DFT results

Crystal, Space group, Case, Theory, Remark, Result, experiment
tetragonal Ge1 In2 Se1, "I4̄2d, No. 122", -, r2SCAN, -, volume 29.6 Å³/atom, -
orthorhombic Al2 Ge1 O5, "Cmcm, No. 63", -, r2SCAN, -, density 4.35 g/cm³; energy above competing phases 58 meV/atom; cohesive energy 5.86 eV/atom, -
(0 0 1) monoclinic Li₂SO₄·H₂O surface, "P2₁, No. 4", -, r2SCAN+rVV10, -, surface energy 0.39 J/m2, -
orthorhombic holmium chromite, -, -, r2SCAN, -, formation energy -3.25 eV/atom, -
(2 1 0) orthorhombic Ge1 Ti1 surface, "Pnma, No. 62", -, r2SCAN, -, surface energy 1.13 J/m2, -
Sr4CaCl10, Immm, -, r2SCAN, -, density 2.96 g/cm³; energy above competing phases 13 meV/atom; cohesive energy 4.30 eV/atom, -
rock salt sodium hydride, -, -, r2SCAN, -, density 1.45 g/cm³; energy above competing phases -288 meV/atom; cohesive energy 1.99 eV/atom, "density = 1.36 g/cm³ (rock salt, X-ray density), cohesive energy = 91.8 kcal/mol (298 K)"
rhombohedral Hg1 Mg1 Te2, "R3m, No. 160", -, HSE06, -, calculated least direct gap 0.98 eV; calculated band gap with spin-orbit coupling 0.69 eV, -
Ag2HgSnTe3S, Cm, -, r2SCAN+rVV10, -, volume 30.6 Å³/atom, -
chalcopyrite ZnGeP2, I-42d, (101) surface, r2SCAN, -, surface energy 0.94 J/m2, -
(011̄4) trigonal Al1 Ge1 P1 surface, "P3m1, No. 156", -, r2SCAN, may be polar, surface energy 1.08 J/m2, -
cubic O4 Pd3 Sr1, "Pm3̄n, No. 223", -, r2SCAN+rVV10, -, formation energy -1.37 eV/atom, -
orthorhombic Na2 Pt1 Se2, "Cmc2₁, No. 36", -, "HSE06, with r2SCAN's spin-orbit correction", -, calculated band gap in the cell 1.82 eV, -
rhombohedral In1 Li6 Rh1, "R3m, No. 160", spin polarisation off, r2SCAN, -, formation energy -0.15 eV/atom, -
double perovskite LiLa₂MoO₆, -, "j: 0.0, double counting: following, bands: pbesol, kelvin: 600", PBEsol+DMFT at 600 K with J = 0 eV, -, "magnetic ions' share of the states at the poorer edge of the gap by DMFT, taken as 0 if there is no gap or a wide band sets it 0.00 %", -
A-site-ordered perovskite GdCu₃Fe₄O₁₂, -, -, r2SCAN+U, -, shear modulus 102 GPa; Young's modulus 263 GPa, -
(101̄0) kagome iron monostannide surface, -, -, r2SCAN, -, work function 4.32 eV, "FeSn (hexagonal kagome (alternating Fe3Sn and Sn2 layers), P6/mmm): work function = 4.1 eV (film, (0001) face, secondary electron cut-off photoemission)"
CaVSiO5, C2/c, -, r2SCAN+U, -, density 3.68 g/cm³; energy above competing phases -4 meV/atom, -
rhombohedral Co11 Ge5 Tc4, "R3̄m, No. 166", -, r2SCAN, -, volume 12.3 Å³/atom, -
wolframite nickel(II) tungstate, -, -, r2SCAN, -, volume 10.6 Å³/atom, volume = 10.65 Å³/atom (diffraction)
monoclinic Ge2 Rh1 Sm2, "C2/m, No. 12", -, r2SCAN, -, bulk modulus 95 GPa, -
tetragonal SiC₄H₈Br₄, "P4̄2₁c, No. 114", -, r2SCAN, -, volume 15.8 Å³/atom, volume = 15.38 Å³/atom (diffraction)
monoclinic Ca1 Ge1 Hf1 O5, "C2/c, No. 15", -, the RPA on formation and cohesion (on r2SCAN's orbitals), -, cohesive energy by the RPA 6.04 eV per atom; formation energy by the RPA -3.04 eV per atom, -
MgZn3S4, P-43m, -, HSE06, -, calculated least direct gap 3.51 eV; density 3.51 g/cm³; energy above competing phases 14 meV/atom, "Zn0.75Mg0.25S (alloy, P63mc): band gap = 3.95 eV (film, 300 K, optical transmission)"